{"formula": "orthorhombic NbTaHfC2", "sg": "Imm2, no. 44", "case": "(001) in-plane biaxial strain of +2%", "xc": "optB88-vdW", "theoretical electronic band gap [eV]": 0.0}
{"formula": "triclinic ZnGe", "sg": "P-1, no. 2", "case": "at the lattice parameters of AlGe", "xc": "HSE06", "theoretical electronic band gap [eV]": 0.0}
{"formula": "tetragonal BaO2", "sg": "I4/mmm", "case": "-4.5% biaxial strain in the (110) plane", "xc": "GW (G₀W₀@HSE06)", "theoretical electronic band gap [eV]": 4.3}
{"formula": "tetragonal Al4CuPt2", "sg": "P4/mmm, no. 123", "xc": "WC", "theoretical electronic band gap [eV]": 0.0}
{"formula": "tetragonal Ca6La3SrK2", "sg": "I4mm, no. 107", "xc": "HISS", "theoretical electronic band gap [eV]": 0.0}
{"formula": "trigonal AlScN2", "sg": "P3m1, no. 156", "case": "-2.4% (0001) biaxial strain, out-of-plane dimension fixed", "xc": "RS-DDH", "theoretical electronic band gap [eV]": 4.3}
{"formula": "tetragonal LiSrO2", "sg": "P4/mmm, no. 123", "case": "at the lattice parameters of SrAgO2", "xc": "PBEsol+D3(BJ)", "theoretical electronic band gap [eV]": 0.0}
{"formula": "cubic Y2ZnO4", "sg": "Fd-3m, no. 227", "xc": "HSE06", "theoretical electronic band gap [eV]": 4.3}
{"formula": "trigonal Mg3Cd3S4Se2", "sg": "P3m1, no. 156", "xc": "r2SCAN", "theoretical electronic band gap [eV]": 2.2}
{"formula": "tetragonal AlCd2AgTe4", "sg": "I-42m, no. 121", "case": "(001) in-plane biaxial strain of +1.5%", "xc": "HSE06", "theoretical electronic band gap [eV]": 1.7}
{"formula": "SrAl2Te4", "sg": "I422", "xc": "PBEsol0", "theoretical electronic band gap [eV]": 2.8}
{"formula": "rhombohedral In2Al5As4Bi3", "sg": "R3m, no. 160", "case": "at the lattice parameters of In2Al5As4Sb3", "xc": "HSE06", "theoretical electronic band gap [eV]": 0.0}
{"formula": "monoclinic Zn2Si2PAs3", "sg": "C2, no. 5", "xc": "RS-DDH", "theoretical electronic band gap [eV]": 1.7}
{"formula": "orthorhombic Zr2InScC4", "sg": "Cmmm, no. 65", "case": "at the lattice parameters of ScInZr2N4", "xc": "HSE06", "theoretical electronic band gap [eV]": 0.0}
{"formula": "monoclinic Ag3SbS2Te2", "sg": "C2, no. 5", "xc": "r2SCAN+D4", "theoretical electronic band gap [eV]": 0.2}
{"formula": "orthorhombic tantalum pentoxide", "sg": "Cmmm, no. 65", "case": "P2/m starting geometry", "xc": "r2SCAN0", "theoretical electronic band gap [eV]": 4.7, "expt.": "Ta2O5 (Amm2): band gap 4.0 eV (powder, diffuse reflectance)"}
{"formula": "tetragonal Zn2Y3Sr", "sg": "P4/mmm, no. 123", "xc": "HSE06", "theoretical electronic band gap [eV]": 0.0}
{"formula": "cubic SnCoLa3", "sg": "Pm-3m, no. 221", "case": "(111) in-plane biaxial strain of +1.6%", "xc": "HISS+SOC", "theoretical electronic band gap [eV]": 0.0}
{"formula": "tetragonal Mg4CdO5", "sg": "I-4m2, no. 119", "xc": "GW (G₀W₀@HSE06)", "theoretical electronic band gap [eV]": 4.2}
{"formula": "orthorhombic Cu3AgRu2", "sg": "Amm2, no. 38", "xc": "PBEsol", "theoretical electronic band gap [eV]": 0.0}
{"formula": "trigonal Zn2AgAu2Sr", "sg": "P-3m1, no. 164", "xc": "HSEsol", "theoretical electronic band gap [eV]": 0.0}
{"formula": "rhombohedral Pd3Ca2Si", "sg": "R-3m, no. 166", "case": "(11-20) in-plane biaxial strain of +2%", "xc": "HISS", "theoretical electronic band gap [eV]": 0.0}
{"formula": "orthorhombic W2MoN6", "sg": "C222, no. 21", "case": "P = 1 GPa", "xc": "HSE06", "theoretical electronic band gap [eV]": 1.4}
{"formula": "tetragonal Al3In2As5", "sg": "I-4m2, no. 119", "case": "at the lattice parameters of Ga2Al3As5", "xc": "r2SCAN+D3(BJ)+SOC", "theoretical electronic band gap [eV]": 1.3}